the (100) orthorhombic magnesium silicon nitride surface (t_film = 13.3 Å) was studied in PBE, where its ionization energy equals 4.8 eV.

Within HSEsol, a Fe_Cr center in a sheet of chromium silicon tritelluride (1-in-6 replacement) is found to have a calculated widest gap near the Fermi level of 0.840 eV, a calculated gap between filled and empty levels of 0.840 eV, a net spin moment of the cell of 16 μB and a largest spin moment on one atom of 3.445 μB.

Within r²SCAN+D3(BJ), the (010) aluminum orthoniobate surface (space group Pbcn, no. 60) (t_film = 16.9 Å) is found to have a calculated band gap of 3.1 eV.

Within LDA, a Si_Ge^{×} center (3-fold site) in SnSi4C3Ge2 (space group P3m1, no. 156) (30-atom host supercell) is found to have a density of states within about 0.4 eV of the Fermi level of 0.136 states/eV per atom.

GaInO3 (space group R-3) was studied in MACE-MPA-0 (machine-learned potential), where its volume equals 12 Å³/atom. In experiments on GaInO3 (P63/mmc), the volume is 11.42 Å³/atom (diffraction).

ordered InSb0.75P0.25 (space group P-43m, no. 215) was studied in MACE-MPA-0+D3(BJ) (machine-learned potential), where its formation energy equals -0.1 eV/atom.

the (110) delta′-dititanium nitride surface (t_film = 5.8 Å) was studied in PBE, where its density of states within about 0.2 eV of the Fermi level equals 0.996 states/eV per atom.

Within PBEsol, the (11-20) SnRbCsF6 surface (space group P3m1, no. 156) (t_film = 9.3 Å) is found to have an electron affinity of 3.1 eV.

The (110) surface of CsCl-type CsH (space group Pm-3m) (21.8 Å film) was studied in PBE+D3(BJ), where its ionization energy equals 2.8 eV.

A sheet of Pb2SnGeS4 (space group Pm) (1 layer) was studied in rev-vdW-DF2, where its mean distance to the nearest neighbour equals 2.592 Å, its height between the outermost atoms equals 8.494 Å, its lattice constant a equals 4.033 Å and its lattice constant b equals 4.280 Å.

Neutral antisite Sc on the Na sublattice in Cl1 N1 Na1 Sc1 (space group R3m, No. 160) (52-atom cell) was studied in AM05, where its net spin moment of the cell equals 2 μB and its largest spin moment on one atom equals 0.455 μB.

Within PW91, a two-dimensional crystal of Mo3Te2Se4 is found to have an electron affinity of 3.7 eV.

Within PBE, Co substituting for Ag in Ag (space group Fm-3m) (1 in 27) is found to have a spin polarisation near the Fermi level of -23.89 %, a net spin moment of the cell of 1.307 μB and a largest spin moment on one atom of 1.715 μB.

AlSi5Ge6 (space group Cm, no. 8) (middle dopant–dopant configuration) was studied in PBE, where its shortest distance between the two Al atoms equals 3.752 Å.

Within r2SCAN, a N_i^{×} center in molybdenum (space group Im-3m, no. 229) (32-atom host supercell) is found to have a largest shift of a host atom of 0.354 Å.

Within PBEsol, a V_Ga^{×} center (next to 1 Ga and 3 Se) in a sheet of ordered GaSe0.5S0.5 (36-atom host supercell) (remark: doubtful) is found to have an electron affinity of 5.7 eV.